First-principles data

Calculations on CuPt-ordered InAlP2 in R3m with HSE06@PBE yield a theoretical direct band gap of 2.395 eV. Measurements on Al0.5In0.5P (alloy, F-43m) find a smallest direct gap of 2.61 eV (film, 6e+17 carriers per cm³, p-type cladding layer in laser structure, photoreflectance). With PBEsol, we obtain for BaCO3 in #160 ([0001] axis strained uniaxially by +3%) a B0 of 49 GPa. When BaCO3 (Pnma) is measured, the bulk modulus is 50.4 GPa (high-pressure X-ray diffraction). With B3LYP, we obtain for α-GeTe a theoretical direct band gap of 1.599 eV. Calculations on lonsdaleite Ge with PET-OMAD-S (machine-learned potential) (remark: without LO-TO splitting) yield a highest optical phonon frequency at Γ of 285 cm-1. As measured, it has a highest zone-centre phonon of 299 cm⁻¹ (4-layer polytype, powder, Raman). With LDA (VWN), we obtain for AuGa2 in Fm-3m (-1.5% biaxial strain in the (001) plane) a DOS within ~0.2 eV of EF of 0.309 states/eV per atom and a mean Fermi speed of 11.06 10⁵ m/s. With r²SCAN+D3(BJ), we obtain for half-Heusler LiPZn a volume per atom of 15.1 Å³/atom. In experiments on it, the volume is 16.08 Å³/atom (diffraction). Calculations on IrPtAg2 in P4/mmm with RPBE yield a ΔHf of 0.32 eV per atom. Calculations on CsCl-type InRh in #221 with LAK yield a DOS within ~0.2 eV of EF of 0.517 states/eV per atom and a mean Fermi speed of 4.002 10⁵ m/s.